Calculated properties

Formula  Space group  Case  Theory  Result  observed
BaRhIrCu  R3m  -  DFT (r2SCAN)  electric field gradient (EFG) V_zz at rhodium nuclei 4.39 ×10²¹ V/m²  -
Ni4PdCu4  I4/mmm  -  r²SCAN + SOC  magnetic anisotropy energy density 0.25 MJ/m³; magnetic anisotropy energy (MAE) 0.041 meV per magnetic atom  -
Al2 Cu2 Ir1 Pd1 Zr2  P-4m2  Mössbauer signal from 193Ir nuclei  DFT (r2SCAN)  QS(Ir) 0.49 mm/s; electric field gradient (EFG) V_zz at iridium nuclei 3.16 ×10²¹ V/m²; EFG asymmetry parameter η at the Ir site 0.00  -
Br6 Hg1 Zn2  C2/c  -  r²SCAN+rVV10  electric field gradient (EFG) V_zz at mercury nuclei 17.5 ×10²¹ V/m²; EFG asymmetry parameter η at the Hg site 0.92; magnitude of e²qQ/h at the Hg site 163 MHz; highest NQR transition frequency for Hg 92.4 MHz  -
Ba4 Fe1 O8 Ru1  Cmmm  -  r²SCAN + SOC  magnetic anisotropy energy density 0.013 MJ/m³; magnetic anisotropy energy (MAE) 0.0090 meV per magnetic atom  -
Ca2 P1 Sr1  R-3m  -  r²SCAN+rVV10  magnitude of e²qQ/h at the Ca site 0.799 MHz; highest NQR transition frequency for Ca 0.171 MHz  -
Au2 Mn1 Zr6  P-62m  -  DFT (r2SCAN)  mean spins by Hirshfeld partitioning (Mn) 1.95 μB  -
Au2 Cd1 F12  C2/c  -  DFT (r2SCAN)  electric field gradient (EFG) V_zz at gold nuclei -2.59 ×10²¹ V/m²; EFG asymmetry parameter η at the Au site 0.48; magnitude of e²qQ/h at the Au site 34.2 MHz; highest NQR transition frequency for Au 17.8 MHz  -
Br4 C6 O2 Rb1  P212121  -  DFT (r2SCAN)  mean atomic volume 20.8 Å³ per atom  volume 19.69 Å³/atom (100 K, diffraction)
Eu1 Ir1 O6 Sr3  R-3c  -  DFT (r2SCAN)  magnitude of e²qQ/h at the Ir site 315 MHz; highest NQR transition frequency for Ir 157 MHz  -
SrMgP3O2N5  P21/c  Mn on Mg's site, in the growth that favours it most  r²SCAN with HSE06 band edges  formation energy at the VBM for charge state +2 -0.72 eV; formation energy at the VBM for charge state +1 -0.57 eV; formation energy at the VBM for charge state 0 0.94 eV  -
At1 Cl7 Ti3  P1  -  r²SCAN+U+rVV10  Ti–Cl nearest-neighbor distance 2.40 angstrom; Ti–At nearest-neighbor distance 2.90 angstrom  -